Computed values

We ran PBEsol on AuCuCoSn (P3m1) and found that its density of states within about 0.2 eV of the Fermi level is 0.636 states/eV per atom, its mean Fermi velocity is 3.448 10⁵ m/s, its Drude plasma energy (mean over directions) is 3.943 eV, its Drude plasma energy (in the basal plane) is 4.147 eV, its Drude plasma energy (along c) is 3.498 eV and its resistivity times mean free path, ρλ (mean over directions) is 12.97 10⁻¹⁶ Ω m².

When intermetallic Ta2W3 (Fmmm, no. 69) ((010)-plane biaxial strain: +2.4%) is calculated with PW91, the density of states within about 0.2 eV of the Fermi level is 0.562 states/eV per atom.

We ran PW91 on intermetallic LaGa2Al2 (I4/mmm, no. 139) and found that its density of states within about 0.2 eV of the Fermi level is 0.418 states/eV per atom.

We ran RPBE on intermetallic WTa2 (P-3m1, no. 164) and found that its density of states within about 0.2 eV of the Fermi level is 0.995 states/eV per atom and its mean Fermi velocity is 4.645 10⁵ m/s.

When ordered Mo0.625W0.375 (Im-3m, no. 229) is calculated with AM05, the density of states within about 0.2 eV of the Fermi level is 0.570 states/eV per atom.

As measured, unstrained SrRuO3 (Pnma) has an ordered moment of 1.4 μB (for Ru, neutron powder diffraction). When SrRuO3 (Pm-3m) (on the lattice of SrNbO3) is calculated with LDA, the density of states within about 0.2 eV of the Fermi level is 0.748 states/eV per atom, the spin polarisation near the Fermi level is 13.48 % and the largest spin moment on one atom is 0.964 μB.

We ran r2SCAN on beryllium germanide (Be2Ge) (Fm-3m, no. 225) and found that its density of states within about 0.2 eV of the Fermi level is 0.064 states/eV per atom.

We ran PBE on LaMoN3 (P4mm) and found that its density of states within about 0.2 eV of the Fermi level is 0.097 states/eV per atom.

When NiPdGeSi (Pm, no. 6) is calculated with PBEsol, the density of states within about 0.2 eV of the Fermi level is 0.259 states/eV per atom.

When Ti3Co3Ge2Si (P-6) (-2% biaxial strain in the (0001) plane) is calculated with PBEsol, the density of states within about 0.2 eV of the Fermi level is 0.687 states/eV per atom, the energy relative to the unstrained cell is 9.519 meV/atom and the mean in-plane stress, positive in tension is -6.150 GPa.

We ran PBEsol on AgHP2O6 (R32, no. 155) (remark: doubtful) and found that its density of states within about 0.2 eV of the Fermi level is 0.100 states/eV per atom.

When a two-dimensional crystal of ordered MoSe0.5Te1.5 (+1.5% in-plane biaxial strain) is calculated with LDA, the density of states within about 0.2 eV of the Fermi level is 0.293 states/eV per atom, the energy relative to the unstrained cell is 5.222 meV/atom and the mean in-plane stress, positive in tension is 3.096 N/m.

When ZrNbSiGe (Pmm2, no. 25) is calculated with TPSS, the density of states within about 0.2 eV of the Fermi level is 0.475 states/eV per atom.

When intermetallic CoCu (P-6m2, no. 187) ((10-10) plane strained biaxially by +1.6%, remaining dimensions unchanged) is calculated with PBE, the density of states within about 0.2 eV of the Fermi level is 0.971 states/eV per atom, the mean Fermi velocity is 3.315 10⁵ m/s, the spin polarisation near the Fermi level is -65.49 %, the largest spin moment on one atom is 1.639 μB, the energy relative to the unstrained cell is 6.215 meV/atom and the mean in-plane stress, positive in tension is 5.441 GPa.

We ran PBEsol on CoNiGeSi (Pmc21, no. 26) (-4.5% uniaxial deformation along [100], cell otherwise fixed) and found that its density of states within about 0.2 eV of the Fermi level is 0.335 states/eV per atom and its uniaxial stress, positive in tension is -9.640 GPa.

When gold monochloride (AuCl) (Fm-3m, no. 225) is calculated with MS2, the density of states within about 0.2 eV of the Fermi level is 0.197 states/eV per atom and the mean Fermi velocity is 3.248 10⁵ m/s.